BeCdSeTe (Pmm2, No. 25) | DFT-PBEsol | computed direct band gap 0.959 eV
KHBrI (Pm, No. 6) | evGW@r2SCAN | computed direct band gap 7.268 eV
CsI2 (C2/m) | DFT-HSE06 | computed direct band gap 2.657 eV
Li5CuO4 (C2/m, No. 12), (100) biaxial strain, ε = -1% | PBEsol+U | computed direct band gap 1.325 eV
MgZrIrIn (F-43m), +1.5% uniaxial strain along [110] | HISS | computed direct band gap 1.932 eV
ordered Mg0.5Hg0.5S (I-42d, No. 122) | DFT-PBEsol | computed direct band gap 1.236 eV
ordered Mg0.5Zn0.5Se (P-4m2, No. 115), at 2 GPa | WC | computed direct band gap 1.845 eV
Cu2SiS3 (Cmc2_1, No. 36), (001) biaxial strain, ε = -1% | PBEsol+D3(BJ) | computed direct band gap 1.456 eV [expt.: unstrained Cu2SiS3 (Cc): band gap 2.56 eV (powder)]